First-principles data

PBEsol gives Hg2PtCu3 (space group P-3m1, No. 164) a bulk modulus of 152 GPa.
HSE06 gives WCu2Ni (space group Pmmm, No. 47) a bulk modulus of 199 GPa.
PET-MAD-S 1.6 (machine-learned potential) predicts that RbK2F3 (space group Immm, No. 71) has a bulk modulus of 27 GPa.
PET-OMAD-S (machine-learned potential) gives Os2B3 (space group P63/mmc, No. 194) a bulk modulus of 330 GPa. Measurements on Os2B3 (P63/mmc) find a bulk modulus of 396 GPa (equation of state).
PET-MAD-S 1.6 (machine-learned potential) predicts that Cd2Zn2SeTe3 (space group Cm) has a bulk modulus of 44 GPa.
MACE-MPA-0 (machine-learned potential) gives LiAuH2 (space group R-3m, No. 166) a bulk modulus of 29 GPa.
HSE06 gives TiCu2Al2 (space group I4/mmm, No. 139) a bulk modulus of 115 GPa.
PBEsol gives MgZn5S4Se2 (space group P3m1, No. 156) a bulk modulus of 69 GPa.
PBEsol predicts that Sb4BNAs4 (space group I-4, No. 82) has a bulk modulus of 56 GPa.
PET-OMat-S (machine-learned potential) gives LaLuS2 (space group R3m, No. 160) a bulk modulus of 83 GPa.
PBEsol predicts that Cs2BaZn2Se4 (space group C2/m, No. 12) has a bulk modulus of 19 GPa.
HSE06 predicts that Sr2CoAuC (space group P4/mmm, No. 123) has a bulk modulus of 66 GPa.
PET-OMat-S (machine-learned potential) predicts that CdHg4Zn3Te8 (space group P3m1) has a bulk modulus of 36 GPa.
PBEsol predicts that ordered InP0.8Sb0.2 (space group Cm, No. 8) has a bulk modulus of 60 GPa.
HSE06 gives Ti2Ir2RhPt3 (space group Fmmm, No. 69) a bulk modulus of 293 GPa.
MACE-MPA-0 (machine-learned potential) predicts that Ba2IrCu (space group Amm2, No. 38) has a bulk modulus of 36 GPa.
PET-MAD-S 1.6 (machine-learned potential) gives RbCsCaH4 (space group I4mm, No. 107) a bulk modulus of 17 GPa.
PBEsol gives Pb2AlTaO6 (space group R-3, No. 148) a bulk modulus of 188 GPa.
PBEsol gives CsLaO2 (space group R3m, No. 160) a bulk modulus of 68 GPa.
SevenNet-0 (machine-learned potential) predicts that SrPt6B2 (space group P6/mmm, No. 191) has a bulk modulus of 152 GPa.
PBEsol predicts that W4Al3 (space group I4/mmm, No. 139) has a bulk modulus of 213 GPa.
HSE06+D3(BJ) gives AsPO2F6 (space group P-1, No. 2) a bulk modulus of 11 GPa.
MACE-MPA-0 (machine-learned potential) predicts that Sr2In2O5 (space group I-42m, No. 121) has a bulk modulus of 95 GPa.
PET-OMat-S+D3(BJ) (machine-learned potential) gives Ag2ScAlO4 (space group P-3m1, No. 164) (1 + 1 superlattice) a bulk modulus of 139 GPa.
PET-OMat-S+D3(BJ) (machine-learned potential) gives Rb2PdS2 (space group Immm, No. 71) a bulk modulus of 36 GPa.
PET-OMAD-S (machine-learned potential) gives ordered GaSe0.75S1.25 (space group P1, No. 1) a bulk modulus of 26 GPa.
PET-OMAD-S (machine-learned potential) gives Hf4Ge3C (space group Pm-3m, No. 221) a bulk modulus of 139 GPa.
PBEsol gives CsKAg2Te2 (space group P-3m1, No. 164) a bulk modulus of 27 GPa.
PBEsol gives Li2MgZrSe4 (space group P2/m) a bulk modulus of 48 GPa.
PET-OMAD-S (machine-learned potential) gives Sc4Pb3Ge (space group Cm, No. 8) a bulk modulus of 70 GPa.
PBEsol gives AgHg2InSe4 (space group I-42m, No. 121) a bulk modulus of 53 GPa.
PET-OMAD-S (machine-learned potential) predicts that TiWGe (space group P-62m, No. 189) has a bulk modulus of 191 GPa.